formula, space group, system, method, remark, highest-frequency Γ mode without LO–TO splitting [cm⁻¹], experimental value
CoSn2, No. 140, -, HSE, without LO-TO splitting, 235, -
K4IBrCl2F4, No. 38, "(001) plane strained biaxially by -4.5%, remaining dimensions unchanged", r²SCAN, without LO-TO splitting, 371, -
HgP2, No. 33, -1.5% [001] uniaxial strain, GGA-PBEsol, without LO-TO splitting, 460, -
Cs2ThBr5I, No. 107, "+1.6% strain along [100], no Poisson relaxation", PBE0, without LO-TO splitting, 186, -
VTe2, No. 164, -, rVV10, without LO-TO splitting, 248, -
Ni2B, No. 140, -, r²SCAN, without LO-TO splitting, 497, -
HfV2N, No. 129, -, PET-OMat-S (machine-learned potential), without LO-TO splitting, 510, -
Sc4SbTe4, No. 12, -3% [001] uniaxial strain, PET-MAD-S 1.6 (machine-learned potential), without LO-TO splitting, 224, -
Ru5Ni, P-6m2, -, HSE, without LO-TO splitting, 265, -
Hg2AsI2, No. 2, at 8 GPa, r2SCAN+D3(BJ), without LO-TO splitting, 267, -
YRhC2, No. 38, -, HSE, without LO-TO splitting, 1488, -
WRu2Ni, No. 123, -, MACE-MPA-0 (machine-learned potential), without LO-TO splitting, 206, -
Cd3Hg2S4Te, No. 160, -, Stillinger-Weber (force field), without LO-TO splitting, 372, -
Ni6SnAs, No. 123, -, GGA-PBEsol, without LO-TO splitting, 278, -
MgZnS2, I-42d, -, GGA-PBEsol, without LO-TO splitting, 352, -
B2 CoGa, -, +2% [001] uniaxial strain, GGA-PBEsol, without LO-TO splitting, 246, -
wurtzite AlAs, No. 186, -1.2% [0001] uniaxial strain, r²SCAN, without LO-TO splitting, 371, "unstrained AlAs (zinc blende, F-43m): highest zone-centre phonon 363 cm⁻¹ (Raman)"
CsK3Au2As2, No. 6, -, MACE-MPA-0 (machine-learned potential), without LO-TO splitting, 199, -
Li2MgH4, No. 139, -, GGA-PBEsol, without LO-TO splitting, 1674, -
Hf3TeSe8, R-3m, -, rVV10, without LO-TO splitting, 212, -
zinc-blende InSb, F-43m, at 3 GPa, r²SCAN, without LO-TO splitting, 189, "InSb (zincblende, F-43m) at ambient pressure: highest zone-centre phonon 179.6 cm⁻¹ (300 K, polarized micro-Raman)"
Pt2Mo-type MoNi2, -, -, GGA-PBEsol, without LO-TO splitting, 259, -
CuAuIn2, No. 123, at 10 GPa, GGA-PBEsol, without LO-TO splitting, 225, -
Zr3S5Te, P3m1, at 6 GPa, r2SCAN+D3(BJ), without LO-TO splitting, 371, -
Cr3Si, No. 223, -2% (111) biaxial strain, HSE, without LO-TO splitting, 463, -
Ni2VPO7, No. 8, -, GGA-PBEsol, without LO-TO splitting, 1063, -
AsSI, No. 11, -, PBEsol+D3, without LO-TO splitting, 309, -
ScCu2GaO4, No. 164, at 4 GPa, r²SCAN, without LO-TO splitting, 778, -
Cs2FeCdC6N6, No. 225, at 4 GPa, GGA-PBEsol, without LO-TO splitting, 2233, -
ZrTi2AgN, No. 123, +1% [110] uniaxial strain, PET-OMAD-S (machine-learned potential), without LO-TO splitting, 628, -
K2Ca2SbBi, P4mm, -, SevenNet-0 (machine-learned potential), without LO-TO splitting, 164, -
TaTe2H, No. 160, -, r2SCAN+D3(BJ), without LO-TO splitting, 928, -